Simulation summary

formula; space group; system; method; remark; result; experiment
CuMgS2; R3m; -; r²SCAN; -; "width of the clear window above the lowest plasmon 2.18 eV; width of the hyperbolic range of photon energy 0.04 eV; chroma C* 39; lightness L* 42; redness a* 34; yellowness b* 20"; -
CuBe2AlTe4; I-42m; (001) surface; r2SCAN+rVV10; -; surface energy 0.69 J/m2; -
BaAg₃AlSi; P6̄m2; -; PBEsol; -; bulk modulus 72 GPa; -
MgCdSn₂O₆; R3; -; HSE06; -; net magnetic moment 0.00 μB/atom; -
MnRhTe; F4̄3m; -; PBEsol; -; "phonon-limited resistivity at 300 K along the best direction 42.81 μΩ cm; mean spin polarisation of a current that phonons alone scatter 100 %; size of the mean spin polarisation of a current that phonons alone scatter 100 %; largest spin polarisation along any direction of a current that phonons alone scatter 100 %"; -
Cu₃ScS₄; I4̄2m; -; r²SCAN; -; "width of the hyperbolic range of photon energy 0.00 eV; chroma C* 17; lightness L* 46; redness a* -1; yellowness b* -17; least plasma energy over polarisations 1.67 eV"; -
KNbS₂; P6̄m2; -; r2SCAN+rVV10; -; bulk modulus 81 GPa; -
perovskite SrHfS3; Pnma; wavelength: 546, thickness: 2000, diameter: 80, bias: 5, gap: HSE06, bands: semilocal; a photodiode's simulation (drift-diffusion, with HSE06's gap and AMSET on r2SCAN's bands); -; "photodiode bandwidth 2.03 GHz; quantum efficiency at 546 nm 86 %; bandwidth-efficiency product 1.75 GHz; saturation current density 627.5 A/cm²"; -
RaNd2BeO5; I4/mcm; temperature: 300; Boltzmann equation in r2SCAN; -; "mean lattice thermal conductivity at 300 K by the Boltzmann equation in r2SCAN 5.12 W/(m K); lattice thermal conductivity in r2SCAN at 300 K in the worst direction 4.90 W/(m K); ratio of the best direction's lattice thermal conductivity to the worst's at 300 K by the Boltzmann equation in r2SCAN 1.12; mean width of the phonons, as a share of their frequency, at 300 K by the Boltzmann equation in r2SCAN 2.28 %; share of the lattice thermal conductivity that is tunnelling between modes at 300 K by the Boltzmann equation in r2SCAN 8.19 %"; -
CsAgCuTaTe₄; Ama2; -; HSE06; -; "theoretical least direct gap 1.97 eV; theoretical band gap with spin-orbit coupling 1.88 eV"; -
MgIn₂As₂Se₂S₂; P3̄m1; -; r2SCAN+rVV10; -; net magnetic moment 0.00 μB/atom; -
beta-B2O3; Cmc21; -; HSE06; -; volume 7.4 Å³/atom; B2O3 (P3121): volume 9.05 Å³/atom (diffraction)
SrMn2O3; Cmc21; -; r2SCAN+U; -; density 4.43 g/cm³; -
DyInI₃Br; P2₁/c; -; r2SCAN+rVV10; -; bulk modulus 13 GPa; -
Ca₂ZrTiSi₂O₁₀; P1̄; -; PBE0; -; formation energy -3.25 eV/atom; -
ilmenite-type MgSnO3; R-3; -; HSE06; -; lattice thermal conductivity in its best direction at 300 K by the Boltzmann equation in HSE06 13.26 W/(m K); -
Sb₂OSe₂; C2/m; -; r2SCAN+rVV10; -; "lattice thermal conductivity along a at 300 K by the Boltzmann equation in r2SCAN 0.90 W/(m K); lattice thermal conductivity along b at 300 K by the Boltzmann equation in r2SCAN 4.56 W/(m K); lattice thermal conductivity along c at 300 K by the Boltzmann equation in r2SCAN 1.04 W/(m K); free path beyond which half of the heat is carried at 300 K by the Boltzmann equation in r2SCAN 14.4 nm; mean lattice thermal conductivity with one isotope of each element at 300 K by the Boltzmann equation in r2SCAN 2.16 W/(m K); share of the heat-carrying phonons' scattering that is by four-phonon collisions at 300 K by the Boltzmann equation in r2SCAN 11.9 %"; -
SrAuAl4; Cmcm; (011) surface; r²SCAN; -; surface energy 0.96 J/m2; -
Tl₄MgNb₂O₈; P3̄1m; -; HSE06; -; formation energy -1.92 eV/atom; -
Lu₄HfGe₂O₁₂; Cm; -; HSE06; -; formation energy -3.12 eV/atom; -
Po2Te; P-3m1; -; rev-vdW-DF2; -; "density 8.51 g/cm³; energy above competing phases 3 meV/atom; states at Fermi level 0.49 per eV per atom"; -
CsV4S8; C2; -; r2SCANh; -; "band gap by r2SCANh 0.94 eV; excess of the least direct gap over the band gap by r2SCANh 0.00 eV"; -
SrCu₂Ga₈; I4/mmm; -; r²SCAN; -; formation energy -0.26 eV/atom; -
Ba₉Cd₄Sb₈Te; Pbam; temperature: 300; Boltzmann equation in PET-MAD, on a structure that the potential relaxed and DFT didn't; -; "share of the lattice thermal conductivity that is tunnelling between modes at 300 K by the Boltzmann equation in a learned potential 50.23 %; share of the heat-carrying phonons' scattering that is by four-phonon collisions at 300 K by the Boltzmann equation in a learned potential 17.9 %; free path beyond which half of the heat is carried at 300 K by the Boltzmann equation in a learned potential 3.0 nm; lattice thermal conductivity along a at 300 K by the Boltzmann equation in a learned potential 0.30 W/(m K); lattice thermal conductivity along b at 300 K by the Boltzmann equation in a learned potential 0.27 W/(m K); lattice thermal conductivity along c at 300 K by the Boltzmann equation in a learned potential 0.48 W/(m K)"; -
NbSiO₃N; Ima2; -; HSE06; -; "theoretical least direct gap 3.53 eV; theoretical band gap with spin-orbit coupling 3.49 eV; density 4.94 g/cm³; energy above competing phases 152 meV/atom"; -
RbHg₂GaO₄; P4₂/n; -; r2SCANh; -; "electronic permittivity 2.93; lowest optical vibration at Γ -21 cm⁻¹; highest vibration at Γ, with the longitudinal shift 835 cm⁻¹"; -
2H-copper scandium oxide; -; -; r²SCAN; -; "Debye mean of the sound speeds 3.55 km/s; highest sound speed in any direction 9.27 km/s; lowest sound speed in any direction 2.12 km/s; acoustic impedance of a polycrystal 31.4 MRayl; least lattice thermal conductivity at 300 K by Cahill's model 1.13 W/(m K)"; -
SrLaGaSnO6; P21; wavelength: 248, thickness: 2000, diameter: 50, bias: 3, gap: HSE06, bands: semilocal, shift: 0.28; AMSET (on r2SCAN's bands); with an input set by hand; "mobility of electrons in the photodiode 75.6 cm²/(V s); mobility of holes in the photodiode 5.3 cm²/(V s)"; -
Cs₃CuO₃; P1̄; temperature: 300; Boltzmann equation in r2SCAN+U; -; "mean lattice thermal conductivity in r2SCAN+U at 300 K 0.81 W/(m K); lattice thermal conductivity in its worst direction at 300 K by the Boltzmann equation in r2SCAN+U 0.49 W/(m K); ratio of the best direction's lattice thermal conductivity to the worst's at 300 K by the Boltzmann equation in r2SCAN+U 2.28; mean width of the phonons, as a share of their frequency, at 300 K by the Boltzmann equation in r2SCAN+U 5.00 %; share of the lattice thermal conductivity that is tunnelling between modes at 300 K by the Boltzmann equation in r2SCAN+U 24.00 %"; -
Pb3As4O9; R3m; temperature: 300; r²SCAN; -; "lattice thermal conductivity in its best direction at 300 K by the Boltzmann equation in r2SCAN 1.32 W/(m K); mean lattice thermal conductivity with one isotope of each element at 300 K by the Boltzmann equation in r2SCAN 1.25 W/(m K); share of the heat-carrying phonons' scattering that is by four-phonon collisions at 300 K by the Boltzmann equation in r2SCAN 13.0 %; free path beyond which half of the heat is carried at 300 K by the Boltzmann equation in r2SCAN 23.5 nm; lattice thermal conductivity along a at 300 K by the Boltzmann equation in r2SCAN 1.32 W/(m K); lattice thermal conductivity along b at 300 K by the Boltzmann equation in r2SCAN 1.32 W/(m K)"; -
La₆Co₂Ga; Immm; -; r²SCAN; -; formation energy -0.17 eV/atom; -
TaPtGa; P6₃/mmc; -; r²SCAN; -; "shear modulus 69 GPa; Young's modulus 188 GPa"; -